Simulation summary

Compound  Space group  System  measured  Theory  Result
NaZrPO5  C2/c  -  -  DFT-HSE06  calculated smallest direct gap 5.907 eV
CaSc2ZrO6  R-3  -  -  HISS  calculated smallest direct gap 6.994 eV; hole mass (harmonic mean over directions) 2.616 m_e
NO2 (nitrogen(IV) oxide)  Im-3  at a pressure of 4 GPa  -  DFT (LDA)  calculated smallest direct gap 2.674 eV
CsRb2BiF6  R3  (0001) biaxial strain, ε = +1%  -  HSEsol  calculated smallest direct gap 6.201 eV; energy relative to the unstrained cell 0.682 meV/atom; mean in-plane stress, positive in tension 0.475 GPa
Ba2AlTaO6  Fm-3m  +1.5% uniaxial strain along [001]  -  SCAN  calculated smallest direct gap 3.972 eV
2H-tungsten(IV) selenide  P6_3/mmc  shear strain of +4.5% between the [1-100] and [11-20] directions  unstrained WSe2 (P63/mmc): smallest direct gap 1.69 eV (0 K, reflectance of the A exciton)  DD-RSH-CAM+SOC  calculated smallest direct gap 1.775 eV
hexagonal La2O3  P-3m1  +0.75% uniaxial strain along [1-100]  La2O3 (C-form, Ia-3): optical gap 5.6 eV (film, onset of strong absorption, UV absorption edge)  r²SCAN0  calculated smallest direct gap 6.494 eV; energy relative to the unstrained cell 0.258 meV/atom; uniaxial stress, positive in tension 0.856 GPa
Ba2TiOS3  Immm  -  -  optB88-vdW  calculated smallest direct gap 0.749 eV
wurtzite magnesium selenide  P6_3mc  (0001) biaxial strain, ε = -1%  unstrained MgSe (zinc blende, F-43m): band gap 4.05 eV (300 K)  DFT-r2SCAN  calculated smallest direct gap 3.426 eV
La2CCl2  P-3m1  at the lattice parameters of Gd2CCl2  -  HSE06+D3(BJ)  calculated smallest direct gap 0.735 eV
MgGeN2  P3m1  -  MgGeN2 (Pna21): band gap 4.28 eV (film, optical transmittance)  DFT-HSE06  calculated smallest direct gap 1.478 eV
Ba2RhNbO6  Fm-3m  -  -  TASK  calculated smallest direct gap 1.324 eV